DFT results

With r2SCAN+rVV10, we obtain for La<sub>3</sub>TiBi<sub>5</sub> (space group P6<sub>3</sub>/mcm) a density of states at the Fermi energy including spin-orbit interaction of 0.34 per eV per atom. With DFT-r2SCAN, we obtain for TaP<sub>2</sub>O<sub>7</sub> (space group P2<sub>1</sub>) a calculated E<sub>g</sub> (direct) of 0.57 eV and a calculated fundamental gap including spin–orbit effects of 0.56 eV. With r2SCAN+rVV10, we obtain for Tl<sub>2</sub>In<sub>3</sub>GaI<sub>6</sub> (space group C2/m) a Tl 6s electron count per atom (filled states) of 2.0, a thallium 6s band centre (filled states only, valence band top at zero) of -4.87 eV, a Tl 6p electron count per atom (filled states) of 1.0, an In 5s electron count per atom (filled states) of 1.9, an indium 5s band centre (filled states only, valence band top at zero) of -3.17 eV and an In 5p electron count per atom (filled states) of 1.0. Calculations on Mn<sub>2</sub>VGe (space group P4/mmm) with DFT-r2SCAN yield a calculated E<sub>gap</sub> of 0.00 eV. Calculations on NaSr<sub>2</sub>CeS<sub>4</sub> (space group P2/m) with r2SCAN+rVV10 shifted to the HSE06 gap yield a n(0) of 2.02, an ion-clamped dielectric constant of 4.10, an index of refraction n for 589 nm light of 2.08, a static electronic birefringence of 0.061, a birefringence at 589 nm of 0.070 and an E<sub>onset</sub> (direct absorption, α = 1/μm) of 4.38 eV. With DFT-HSE06, we obtain for Y<sub>3</sub>CoO<sub>6</sub> (space group Cmc2<sub>1</sub>) a calculated E<sub>g</sub> (direct) of 3.31 eV. With r2SCAN+U, we obtain for KTl<sub>2</sub>VF<sub>6</sub> (space group P2<sub>1</sub>/c) a minimum V–F interatomic distance of 1.93 angstrom, a minimum K–F interatomic distance of 2.56 angstrom and a minimum Tl–F interatomic distance of 2.71 angstrom. With r2SCAN+rVV10, we obtain for LiSr<sub>2</sub>PaS<sub>5</sub> (space group Cmc2<sub>1</sub>) an electron density-of-states effective mass of 15 m_e, a conduction-band effective DOS at 300 K of 1.5e+21 cm^-3, an E<sub>CB2</sub> − E<sub>CB1</sub> of 0.00 eV, an effective mass of holes of 3.9 m_e, a valence band DOS mass of 6.1 m_e and an effective valence band density of states (300 K) of 3.8e+20 cm^-3. With DFT-r2SCAN, we obtain for Bi12SiO20 (space group I23) a band gap pressure coefficient of 23.7 meV/GPa, a calculated band-gap deformation potential dE_g/d ln V of -1.27 eV, a calculated dE_g^dir/d ln V of -1.53 eV and a bulk modulus of 53.7 GPa. Experimentally, it has a bulk modulus of 63 GPa (powder, synchrotron X-ray diffraction under pressure). Calculations on YCu2AgP2 (space group P-3m1) with DFT-r2SCAN yield an EFG tensor eigenvalue V<sub>zz</sub> for Y of 1.46 ×10²¹ V/m², an yttrium electric field gradient (EFG) asymmetry parameter of 0.00, an EFG tensor eigenvalue V<sub>zz</sub> for Cu of 5.92 ×10²¹ V/m², a copper electric field gradient (EFG) asymmetry parameter of 0.00, a Cu NQCC (absolute value) of 31.5 MHz and a highest pure quadrupole resonance frequency of copper of 15.7 MHz. With DFT-r2SCAN, we obtain for SrAl12 (space group I4/mmm) an average Bader charge of Sr of 1.29 e and an average Bader charge of Al of -0.11 e. Calculations on Ti<sub>3</sub>Nb<sub>2</sub>In<sub>2</sub> (space group C2/m) with DFT-r2SCAN yield a total magnetic moment per atom of 0.08 μB/atom. With r2SCAN+rVV10, we obtain for RbErSnTe3 (space group P21/m) an atomic volume of 37.6 A^3/atom. Calculations on BaLu<sub>2</sub>Se<sub>4</sub> (space group Pnma) with r2SCAN+rVV10 yield an elastic constant C<sub>11</sub> of 101 GPa, an elastic constant C<sub>12</sub> of 31.8 GPa, an elastic constant C<sub>13</sub> of 38.2 GPa, an elastic constant C<sub>22</sub> of 109 GPa, an elastic constant C<sub>23</sub> of 43.8 GPa and an elastic constant C<sub>33</sub> of 107 GPa. With DFT-HSE06, we obtain for Ba<sub>3</sub>Al<sub>3</sub>As<sub>5</sub> (space group R-3c) a calculated E<sub>gap</sub> of 1.95 eV. With DFT-r2SCAN, we obtain for SrMgAg<sub>2</sub>Zn<sub>2</sub> (space group P-3m1) an interband imaginary permittivity ε″ at 3 eV of 9.6 and an interband imaginary permittivity ε″ at 5 eV of 3.0.